DFT results

## SbAsO3, neutral As_Sb center in a sheet, 30-atom host supercell
HISS results
calculated widest gap in the density of states around EF: 5.819 eV
calculated energy gap between occupied and unoccupied states: 5.819 eV

## BaMnZnF6 (space group P312)
evGW0@r²SCAN results
calculated widest gap in the density of states around EF: 6.505 eV
calculated energy gap between occupied and unoccupied states: 6.505 eV

## Cu2ZnSiSSe3 (space group P1), neutral V_Se center (site 1 of 2), 40-atom host supercell
HSE06 results
remark: doubtful
calculated widest gap in the density of states around EF: 1.112 eV

## ReO3-type aluminum fluoride, neutral He_i center, 64-atom host supercell
DD-r²SCANH results
calculated widest gap in the density of states around EF: 14.82 eV
calculated energy gap between occupied and unoccupied states: 14.82 eV
experiment: undoped AlF3 (R-3c): band gap = 11.0 eV (approximate value)

## Rb3NaW2O8 (space group P-3m1)
HSE12 results
calculated widest gap in the density of states around EF: 6.968 eV
calculated energy gap between occupied and unoccupied states: 6.968 eV

## InSbSe (space group Cm), Bi_Se center (site 2 of 2), 1-in-12 replacement
HSE06+D3(BJ) results
calculated widest gap in the density of states around EF: 1.197 eV
calculated energy gap between occupied and unoccupied states: 0.000 eV

## SnGeSi (space group I-4m2)
r2SCAN results
calculated widest gap in the density of states around EF: 0.440 eV
calculated energy gap between occupied and unoccupied states: 0.440 eV

## Ca4TiN4 (space group P-1), Bi_Ti center, 1-in-4 replacement
r²SCAN0 results
calculated widest gap in the density of states around EF: 2.217 eV
calculated energy gap between occupied and unoccupied states: 2.217 eV
total spin magnetic moment of the cell: 1 Bohr magnetons
maximum spin magnetic moment on a single atom: 0.434 Bohr magnetons

## YSc5InN7 (space group R3m)
r²SCANh results
calculated widest gap in the density of states around EF: 1.282 eV
calculated energy gap between occupied and unoccupied states: 1.282 eV

## InAl4BAs6 (space group P3m1)
PBE0-1/3 results
remark: doubtful
calculated widest gap in the density of states around EF: 1.447 eV

## Si7CGe6 (space group R3), Ga_Si center (site 2 of 3), 1-in-14 replacement
HSE06 results
calculated widest gap in the density of states around EF: 0.927 eV
calculated energy gap between occupied and unoccupied states: 0.000 eV

## MgZn3Te4 (space group Amm2), Au_Zn center (site 2 of 2), 1-in-12 replacement
PBEsol results
calculated widest gap in the density of states around EF: 0.979 eV
calculated energy gap between occupied and unoccupied states: 0.000 eV
experiment: undoped MgZn3Te4 (alloy, F-43m): band gap = 2.4 eV (UV-vis-NIR transmittance)

## SrMgGe (space group Pnma), Sb substituting for Ge, 1 in 8
HSE06 results
calculated widest gap in the density of states around EF: 0.457 eV
calculated energy gap between occupied and unoccupied states: 0.000 eV

## Sn2Ge4SeTe5 (space group Pm)
HSE06 results
calculated widest gap in the density of states around EF: 0.269 eV
calculated energy gap between occupied and unoccupied states: 0.269 eV

## GaAlPAs (space group Pmm2)
HSE06 results
calculated widest gap in the density of states around EF: 1.909 eV
calculated energy gap between occupied and unoccupied states: 1.909 eV

## Ga2Al5P5As2 (space group Cm), Cd_Ga center (next to 3 As and 1 P), 25% Cd doping
HSE06 results
calculated widest gap in the density of states around EF: 1.499 eV
calculated energy gap between occupied and unoccupied states: 0.000 eV

## CsCuCdSe2 (space group C2/m)
r²SCAN+D4 results
calculated widest gap in the density of states around EF: 2.104 eV
calculated energy gap between occupied and unoccupied states: 2.104 eV

## Na2PdH4 (space group I4/mmm), neutral O_i center, 28-atom host supercell
evGW0@r²SCAN results
calculated widest gap in the density of states around EF: 4.343 eV
calculated energy gap between occupied and unoccupied states: 4.343 eV

## KYGeS4 (space group P21), Se_S center (site 3 of 4), 1-in-16 replacement
HISS results
calculated widest gap in the density of states around EF: 3.953 eV
calculated energy gap between occupied and unoccupied states: 3.953 eV
experiment: undoped KYGeS4 (P21): band gap = 3.15 eV

## PdSnSe3 (space group C2/m)
rVV10 results
calculated widest gap in the density of states around EF: 0.405 eV
calculated energy gap between occupied and unoccupied states: 0.405 eV

## CaOF (space group C2/m), P_O center, 1-in-8 replacement
rMS-RPBEl results
calculated widest gap in the density of states around EF: 2.143 eV
calculated energy gap between occupied and unoccupied states: 0.671 eV

## Pb4S2SeTe (space group Pmm2), I substituting for Te, 1 in 4
WC results
calculated widest gap in the density of states around EF: 0.336 eV
calculated energy gap between occupied and unoccupied states: 0.000 eV

## CaMgS2O8 (space group P-3m1), Cu_Mg center, 1-in-6 replacement
r2SCAN results
calculated widest gap in the density of states around EF: 5.423 eV
calculated energy gap between occupied and unoccupied states: 0.000 eV

## YScNb2O8 (space group C2)
HSE06 results
calculated widest gap in the density of states around EF: 4.986 eV
calculated energy gap between occupied and unoccupied states: 4.986 eV